| crystal | space group | system | method | remark | result | experimental value |
|---|---|---|---|---|---|---|
| rock-salt InP | - | - | DFT-PBEsol | - | volume 20.2 A^3/atom | InP (F-43m): volume 25.27 Å³/atom (diffraction) |
| In3Au3N2P2 | P4mm, No. 99 | - | DFT-r2SCAN | - | DOS within ~0.2 eV of EF 0.246 states/eV per atom | - |
| body-centered cubic Nb | - | - | WC | - | DOS within ~0.2 eV of EF 1.489 states/eV per atom; average Fermi velocity 5.684 10⁵ m/s | - |
| HgZn3STe3 | P3m1, No. 156 | - | DFT-PBE | doubtful: it includes the strain energy of another functional's geometry | E_f -0.47 eV per atom | - |
| HfAl2BaO6 | P4/mmm, No. 123 | - | MACE-MPA-0 (machine-learned potential) | without LO-TO splitting | highest phonon wavenumber at q = 0 (without LO–TO splitting) 842 cm-1 | - |
| WMo3N4 | P63mc | -2% biaxial strain in the (0001) plane | DFT-r2SCAN | - | unit cell dimension a 5.613 Å; length of lattice vector c 5.737 Å; density 11.20 g cm⁻³; average nearest-neighbor distance 2.131 Å; minimum first-shell coordination distance d_min of Mo 2.158 Å; d_max from Mo to its first coordination shell 2.190 Å | - |
| BaMgTi2O6 | R3m | - | DFT-PBEsol | - | hole effective mass (harmonic mean over directions) 1.378 m0 | - |
| LiBaVF6 | P-31c | - | PBE+U | - | unit cell dimension a 5.378 Å; length of lattice vector c 11.21 Å | - |
| Cd2SSe | - | sheet, on the lattice of Sn2SSe | DFT-PBEsol | - | electron affinity χ 4.99 eV | - |
| In3TeSeS | Cm | - | TPSS | - | hole effective mass (harmonic mean over directions) 0.264 m0 | - |
| C15 V2Zr | - | (001) in-plane biaxial strain of -2.4% | DFT-PBEsol | - | DOS within ~0.2 eV of EF 1.795 states/eV per atom; E_strained − E_unstrained 5.805 meV/atom; mean in-plane stress (negative in compression) -2.434 GPa | - |
| Ga4PAs3 | R3m | - | DFT-r2SCAN | - | volume 22.1 A^3/atom | - |
| Ge2ZrTiO6 | I4mm | - | r2SCAN0 | - | calculated band gap 3.36 eV | - |
| Ga5C3N | P6_3mc, No. 186 | - | DFT-r2SCAN | - | calculated smallest direct gap 0.635 eV | - |
| Sn4PbS5 | I4/mmm, No. 139 | - | DFT-PBE | - | E_f -0.44 eV per atom | - |
| GaSbN2 | P3m1, No. 156 | external pressure of 0.5 GPa | PET-OMat-S (machine-learned potential) | - | frequency of the lowest Γ-point optical mode (negative values denote imaginary frequencies) 60.81 cm-1 | - |
| WSnTe4 | P-6m2, No. 187 | - | rev-vdW-DF2 | - | DOS within ~0.2 eV of EF 0.388 states/eV per atom | - |
| CdCaCl4 | C2/m, No. 12 | - | DFT-r2SCAN | doubtful | hole effective mass (harmonic mean over directions) 1.528 m0 | - |
| PtS2 | P-3m1, No. 164 | - | DFT (LDA) | - | volume 16.5 A^3/atom | volume 18.26 Å³/atom (diffraction) |
| TaFeSe4 | P-6m2, No. 187 | ferromagnetic | vdW-DF-cx | doubtful: it includes the strain energy of another functional's geometry | E_f -0.50 eV per atom | - |
| ZrAg2BaTe4 | Cmm2, No. 35 | uniaxial strain ∥ [010]: +0.5% | DFT-PBE | - | d_max from Ba to its first coordination shell 3.802 Å; ⟨ε⊥⟩ -0.070 % | - |
| InPS3 | C2/m, No. 12 | in the AgPS3 lattice | DFT-HSE06 | - | calculated band gap 1.93 eV | - |
| AlLaO3 | Imma, No. 74 | - | DFT-r2SCAN | - | electron effective mass m* 0.62 m0 | - |
| ReWS3Se | P3m1, No. 156 | - | rVV10 | - | DOS within ~0.4 eV of EF 0.491 states/eV per atom; spin polarization around the Fermi energy 9.81 % | - |